Simulation summary

dicalcium stannate in Cmce
functional: rigid-ion Morse (force field)
average volume per atom: 13.6 Å^3/atom
measured: Ca2SnO4 (Pbam): volume 13.02 Å³/atom (diffraction)

Pb2Sn2TeSSe2 in Pm
functional: r²SCAN
ρ: 6.721 g/cc
average nearest-neighbor distance ⟨d_NN⟩: 2.855 Å
unit cell dimension a: 7.498 Å
unit cell dimension b: 4.336 Å
lattice parameter c: 7.789 Å
β angle of the conventional unit cell: 109.0 deg

K3RbGe2As4 in Cm, ε = +2% along [100], all other strain components zero
functional: GGA-PBEsol
remark: doubtful
relative permittivity ε_r (electronic contribution, averaged over directions): 7.156
zero-frequency electronic refractive index (directional average): 2.675

yttrium indate in Pnma, under biaxial strain of +1.6% in the (010) plane, other dimensions fixed
functional: HSE
theoretical band gap: 4.04 eV
measured: unstrained YInO3 (P63cm): band gap 3.8 eV (powder, diffuse reflectance edge)

Cs2LiAlF6 in P-3m1
functional: PET-MAD-S 1.6 (machine-learned potential)
average volume per atom: 16.4 Å^3/atom

Ba2CaH6 in Fm-3m
functional: HSE
C44: 10.86 GPa
Poisson's ratio (Voigt–Reuss–Hill average): 0.246
polycrystalline longitudinal sound velocity: 3.655 km s⁻¹
S-wave velocity of the polycrystalline material: 2.122 km s⁻¹
elastic-constant Debye temperature T_D: 272.4 K

TaNbGe2Si2 in C2/m
functional: r²SCAN
average volume per atom: 15.4 Å^3/atom

AgGaSeTe in Cc, at 1.5 GPa
functional: HSEsol
theoretical band gap: 1.22 eV